Calculated properties

formula & symmetry & method & elastic Debye temperature [K] & experiment \\
\hline
CSiW2 & No. 123 & DFT-PBE & 346.1 & - \\
GaBAs2 & P-4m2 & DFT (r2SCAN) & 466.4 & - \\
As2GaIn2P & No. 8 & MACE-MPA-0 (machine-learned potential) & 254.6 & - \\
CaSrTe2 & No. 123 & rVV10 & 226.4 & - \\
InN2Y & No. 129 & DFT-PBE & 517.7 & - \\
wurtzite SiGe & P63mc & DFT-PBEsol & 449.4 & - \\
Pb2Pd & No. 139 & PBE+D3(BJ) & 123.9 & Pb2Pd (I4/mcm): Debye temperature = 152 K (calorimetric, low-temperature specific heat) \\
AsAuClGa & No. 24 & DFT-PBE & 170.6 & - \\
Al3As2In3P4 & No. 8 & PET-OMat-S+D3(BJ) (machine-learned potential) & 339.5 & - \\
AlN2W & No. 164 & DFT-PBEsol & 700.9 & - \\
AlIn2P3 & No. 156 & DFT-PBEsol & 342.3 & - \\
CdAl2 & P-3m1 & DFT-PBEsol & 223.2 & - \\